Calculated properties

formula & symmetry & case & measured & method & result \\
\hline
h-lithium manganese borate & - & - & - & r²SCAN & calculated minimum direct band gap 2.60 eV \\
Bi$_2$BrI$_4$La & P2$_1$/m, monoclinic & - & - & r2SCAN+rVV10 & calculated minimum direct band gap 1.56 eV \\
potassium chlorate(VII) & F-43m, cubic & - & KClO4 (Pnma): band gap = 6.0 eV (approximate value) & PBE & calculated minimum direct band gap 5.14 eV \\
CsLaHf2O6 & Pmc21 & - & - & HSE06 & calculated minimum direct band gap 5.06 eV \\
KLiMg2P2 & P4/nmm & - & - & r2SCANh & calculated minimum direct band gap 2.72 eV; density ρ 2.01 g cm⁻³ \\
Cl$_6$NaVW & P312, trigonal & - & - & r2SCAN+U & calculated minimum direct band gap 3.21 eV \\
AuLaO$_3$ & Ama2, orthorhombic & - & - & HSE06 & calculated minimum direct band gap 3.57 eV; density ρ 8.45 g cm⁻³; energy relative to competing phases -62 meV per atom \\
Be3NbN3 & P-3m1 & - & - & HSE06 & calculated minimum direct band gap 0.35 eV \\
H$_6$Mg$_2$Ru & Fm-3m, cubic & - & - & r²SCAN & calculated minimum direct band gap 3.51 eV \\
AsK$_2$ & R-3m, rhombohedral & - & - & HSE06 & calculated minimum direct band gap 0.67 eV \\
Cs$_4$Pb$_2$Sn$_3$ & P2$_1$, monoclinic & - & - & HSE06 & calculated minimum direct band gap 1.20 eV \\
Na2CN2 & C2/m & - & - & HSE06 & calculated minimum direct band gap 4.72 eV \\
CaO$_3$V & P-1, triclinic & - & - & r2SCAN+U & calculated minimum direct band gap 0.28 eV \\
Fe$_2$Se$_4$Sr & I4/m, tetragonal & - & - & r²SCAN & calculated minimum direct band gap 1.39 eV \\
AcInTe$_4$Tl$_2$ & I-42m, tetragonal & - & - & HSE06 & calculated minimum direct band gap 1.31 eV \\
Ba$_2$Ge$_5$S$_{12}$ & P1, triclinic & - & - & HSEsol & calculated minimum direct band gap 2.78 eV; density ρ 3.74 g cm⁻³ \\
BCo$_2$FeO$_6$ & Pnma, orthorhombic & - & - & r2SCAN+U & calculated minimum direct band gap 0.67 eV \\
RbSnBSe3 & Cm & - & - & HSE06 & calculated minimum direct band gap 2.97 eV \\
KAuS & Cmcm & - & - & HSE06+D3 & calculated minimum direct band gap 3.24 eV; density ρ 5.86 g cm⁻³ \\
magnesium selenate & Cmcm, orthorhombic & - & - & HSE06 & calculated minimum direct band gap 5.45 eV \\
AlF$_7$Zn$_2$ & I4/mmm, tetragonal & - & - & r²SCAN & calculated minimum direct band gap 5.90 eV \\
chalcopyrite MgSiAs2 & I-42d & - & band gap = 1.83 eV & HSE06 & calculated minimum direct band gap 1.82 eV; density ρ 3.58 g cm⁻³; energy relative to competing phases -14 meV per atom \\
KNbTe$_4$Tl$_2$ & I-42m, tetragonal & - & - & HSE06 & calculated minimum direct band gap 1.85 eV \\
NbBr3Cl & Cc & no spin & - & r2SCAN+D4 & calculated minimum direct band gap 0.72 eV \\
dirubidium pentafluoroaluminate & P4/mmm, tetragonal & - & - & HSE06 & calculated minimum direct band gap 8.37 eV \\
AlF$_8$Rb$_2$Sc & I4/mmm, tetragonal & - & - & r2SCAN+rVV10 & calculated minimum direct band gap 7.25 eV \\
KNbS$_3$ & Cmcm, orthorhombic & - & - & HSE06 & calculated minimum direct band gap 1.23 eV \\
CaNb2O4 & Pmc21 & - & - & r²SCAN & calculated minimum direct band gap 1.79 eV \\
Au$_3$KS$_2$ & P6$_3$mc, hexagonal & - & - & HSEsol & calculated minimum direct band gap 3.01 eV; density ρ 6.91 g cm⁻³ \\
SrGeP2 & Pna21 & - & - & HSE06 & calculated minimum direct band gap 2.28 eV \\
AgCrF$_6$ & P-1, triclinic & - & - & r2SCAN+U & calculated minimum direct band gap 0.73 eV \\
Na3ScZrSe5 & Cm & - & - & HSE06 & calculated minimum direct band gap 1.60 eV \\